BaMg3O4 (space group Cmmm)
functional: HSE06
volume: 12.3 A^3/atom

Ga2BN2P (space group Imm2, No. 44), -1% uniaxial strain along [001]
functional: N12
volume: 11.3 A^3/atom

NiPd5In2Sn4 (space group Immm)
functional: PET-OMat-S (machine-learned potential)
volume: 20.4 A^3/atom

TiWC (space group P31m)
functional: HSE06
volume: 12.3 A^3/atom

GaAlBNAs2 (space group Cm, No. 8)
functional: PBEsol
volume: 15.7 A^3/atom

ScRh3B2 (space group P6/mmm, No. 191)
functional: r2SCAN
volume: 12.5 A^3/atom

NbVRh2Pt2Zn2 (space group C222, No. 21)
functional: PBEsol
remark: doubtful: it relaxed to a cell whose proportions differ from the given one's by over 8%
volume: 14.1 A^3/atom

La2RhNi2 (space group Immm)
functional: PBEsol
volume: 18.9 A^3/atom

La2IrTe (space group R-3m, No. 166)
functional: HSE06
volume: 30.1 A^3/atom

GaAl2P3 (space group I-4m2, No. 119), at 1 GPa
functional: PET-OMat-S (machine-learned potential)
volume: 20.6 A^3/atom

In4AlN2As3 (space group R3m)
functional: r2SCAN
volume: 21.7 A^3/atom

NiAs-type niobium monosulfide (space group P6_3/mmc, No. 194), +2% uniaxial strain along [1-100]
functional: HSE06
volume: 15.4 A^3/atom
experimental value: unstrained NbS (P63/mmc): volume 15.42 Å³/atom (diffraction)